Computed values

According to PBEsol, the Si2GeSn(11-20) surface [R3m] (slab thickness 4.1 Å, H-passivated) has an E_vac − E_VBM of 4.99 eV.
According to LDA, MnNiAl2 [P4/mmm] has a calculated bandgap energy of 0.00 eV.
At the B3LYP level, a Zr atom occupying a Sc lattice site (Zr_Sc) in NaScO2 [I41/amd] (site fraction 1/8) (remark: doubtful) shows a cell spin magnetic moment of 0.003 Bohr magnetons and a maximum local spin moment of 0.001 Bohr magnetons.
According to SevenNet-l3i5 (machine-learned potential), a neutral C-on-Si antisite (site 1 of 3) in GeSi3C3Sn [P3m1] (32-atom cell, from the pure elements) has a formation energy E_f of 3.23 eV.
At the PBE level, IrNiAs [P4/nmm] (remark: doubtful: the average over energy may be far from the value at the Fermi level itself, and can even change the other way) shows a N(E) within ~0.4 eV of EF of 0.257 states/eV per atom.
At the r²SCAN+rVV10 level, the (0001) surface of α-Ga2O3 [R-3c] (9.0 Å film) shows an E_vac − E_VBM of 7.06 eV.
Measurements on KAgO (I4/mmm) find a = 9.925, c = 5.458 Å (diffraction). Measurements on KAgO (tetragonal, I-4) find a density of 4.04 g/cm³ (X-ray density). According to PBEsol, KAgO [I4/mmm] has a calculated density of 4.185 g/cm^3, a mean nearest-neighbour (NN) spacing of 2.244 Å, a lattice parameter a of 9.753 Å, a c of 5.437 Å and an average bond length from K to its 4 closest atoms of 2.695 Å.
According to PBEsol, Si2GeO6 [C222] has an average bond length from Ge to its 4 closest atoms of 1.749 Å.
According to PBE, the Si2CN4(100) surface [Aea2] (13.8 Å thick film) has an E_vac − E_VBM of 6.58 eV.
According to RPBE, a thin film exposing the (11-20) face of InN (indium(III) nitride) (roughly 7 Å in thickness, outermost In sites occupied by Al) has a calculated bandgap energy of 1.10 eV.
According to r2SCAN, TaNbN2 [Imm2] has a calculated minimum direct band gap of 0.829 eV.
At the PBEsol level, the (010) surface of In2Ga2PAs3 [Cm] (8.2 Å film) shows an electron affinity of 3.95 eV.
According to PBE+D3(BJ), a freestanding sheet of SnZnSe2 [R3m] (1L) (remark: doubtful) has a CBM effective mass of 0.44 m₀.
Experiment gives InSb (F-43m) an electron affinity of 4.6 eV. According to r2SCAN, the wurtzite indium(III) antimonide(10-10) surface [P63mc] (8.0 Å thick film) has an electron affinity of 3.85 eV.
At the r2SCAN level, the Cd2HgS2Se(010) surface [Cm] (8.3 Å thick film) shows a surface energy σ of 0.34 J m-2.
At the r²SCAN+rVV10 level, a freestanding sheet of BiTeI (bismuth telluride iodide) [P3m1] (3-layer) shows a cleaving energy of 0.26 J m-2.
At the r2SCAN level, neutral Se on the S site (Se_S) (next to 2 Hf and 1 Sn) in a sheet of Hf3SnSe2S6 (cell size N_atoms = 36) shows a height difference Δz between the highest and lowest atoms of 3.284 Å, an avg. 1NN radial relaxation around the defect (+ outward, − inward) of 0.014 Å and a largest displacement of a host atom of 0.094 Å.
At the PBE level, a Mn atom occupying a Ni lattice site (Mn_Ni) in RuCo2Ni2 [R-3m] (Mn doping level: 12.5%) shows a N(E) within ~0.4 eV of EF of 1.297 states/eV per atom, a spin polarisation near the Fermi level of -30.60 %, a cell spin magnetic moment of 19.16 Bohr magnetons and a maximum local spin moment of 2.818 Bohr magnetons.
At the rev-vdW-DF2 level, an I atom occupying a S lattice site (I_S) (site 2 of 4) in GeSb2S4 [R3m] (site fraction 1/16) shows a lattice parameter a of 3.880 Å, a c of 39.28 Å, a mean dopant–neighbour distance over the 3 closest atoms of 3.121 Å and a relative change in mean atomic volume of 5.165 %.
According to optB88-vdW, InGa5Te6 [Cm] has an orientationally averaged effective hole mass (harmonic average) of 0.371 m₀.
At the PBEsol level, a freestanding sheet of PdPtBrCl3 shows a formation energy of -0.44 eV/atom.
According to PBEsol, an Ag atom occupying a Si lattice site (Ag_Si) (site 2 of 4) in SiO2 (silicon dioxide) [P1] (site fraction 1/8) has a cell spin magnetic moment of 1 Bohr magnetons and a maximum local spin moment of 0.157 Bohr magnetons.
According to PBE0@PBE, the SnPtS4(110) surface [Imma] (5.1 Å thick film) has an E_vac − E_VBM of 6.64 eV.
At the PBEsol level, the Si3C2Ge(100) surface [I-4m2] (4.9 Å thick film) shows a workfunction of 4.96 eV.